r2SCAN meta-GGA run on rhombohedral Sc₂SnN (space group R-3m, No. 166), (11-20) slab, d_slab = 6.5 Å finished: avg. NN distance rNN = 2.321 Å, film thickness (nucleus to nucleus) = 5.165 Å, shortest interatomic distance = 2.067 Å
DFT (PBEsol) run on monoclinic AgTeI (space group C2/m, No. 12), (010) slab, d_slab = 4.2 Å finished: surface energy = 0.29 J m⁻²
r2SCAN meta-GGA run on Sc6Ru5Ge (space group Immm), neutral Sc vacancy (next to 2 Ge, 6 Ru and 6 Sc), 24-atom cell finished: average outward displacement of the defect's nearest neighbors = -0.252 Å, maximum atomic displacement in the host lattice = 2.645 Å
DFT (PBEsol) run on tetragonal CaZnPtGe₂ (space group I-4m2, No. 119), Ti replacing Ca (Ti_Ca), 1 out of 5 finished: DOS near EF (about ±0.4 eV) = 0.308 states/eV per atom
HSE06 hybrid DFT run on Ta2AgAl3 (space group P63/mmc) (remark: doubtful: it includes the strain energy of another functional's geometry) finished: E_f = -0.29 eV per atom
MACE-MPA-0 (machine-learned potential) run on monoclinic ordered GeS₀.₁₂₅Se₀.₃₇₅Te₀.₅ (space group Pm, No. 6), neutral vacancy on the Ge sublattice (V_Ge) (site 4 of 8), 32-atom cell, chemical potentials of the pure elements (remark: doubtful: it includes the strain energy of another functional's geometry) finished: ΔEf = -0.04 eV
r2SCAN meta-GGA run on A15 Mo₃Ir, Pd replacing Mo (Pd_Mo), 1 out of 24 finished: DOS near EF (about ±0.4 eV) = 0.887 states/eV per atom
DFT-LDA run on orthorhombic ordered RbI₁.₇₅Cl₀.₂₅ (space group Amm2, No. 38) (remark: doubtful: the cell and its end members may not have kept one structure) finished: ΔH_mix relative to RbCl₂ (I4/mmm) and RbI₂ (I4/mmm) = 23.02 meV atom⁻¹
r2SCAN meta-GGA run on tetragonal BaMn₂C₂ (space group I4/mmm, No. 139) (remark: doubtful: it includes the strain energy of another functional's geometry) finished: E_f = -0.07 eV per atom
r²SCAN+SOC run on PdZrWSe₆, neutral vacancy on the Se sublattice (V_Se) (site 2 of 6) in a sheet, 27-atom cell, chemical potentials of the pure elements (remark: doubtful: it includes the strain energy of another functional's geometry) finished: ΔEf = 1.27 eV
r2SCAN meta-GGA run on SrCa3MgIn3 (space group R3m) finished: density = 3.986 g/cm3, avg. NN distance rNN = 3.321 Å, lattice parameter along the a axis = 5.531 Å, lattice constant c = 27.21 Å, mean interatomic distance between strontium and its 8 nearest neighbouring atoms = 3.451 Å, mean interatomic distance between calcium and its 8 nearest neighbouring atoms = 3.376 Å
r2SCAN meta-GGA run on tetragonal UOS (uranium oxysulfide) (space group P4/nmm, No. 129) finished: maximum atom-resolved spin moment = 1.710 μ_B [lab value: ordered moment 1.9 μB (for U, 4.2 K, neutron diffraction at liquid-helium temperature)]
PET-OMat-S (machine-learned potential) run on tetragonal Pb₃SnS₂Se₂ (space group P4/mmm, No. 123) (remark: without LO-TO splitting) finished: highest Γ-point phonon frequency = 178 cm⁻¹
r²SCAN+D3(BJ) run on In2Ga2S3Se3 (space group Cm), neutral In vacancy (5-fold site), 30-atom cell, from the pure elements finished: ΔEf = 3.11 eV
LDA+U run on tetragonal CeNiB₄ (space group I4/mmm, No. 139), Ba replacing Ce (Ba_Ce) (21-fold site), 1 out of 4 finished: DOS near EF (about ±0.4 eV) = 0.960 states/eV per atom
DFT-LDA run on orthorhombic ordered Sb₂Se₁.₅Te₁.₅ (space group Immm, No. 71), (010) slab, d_slab = 9.1 Å finished: vacuum work function = 4.54 eV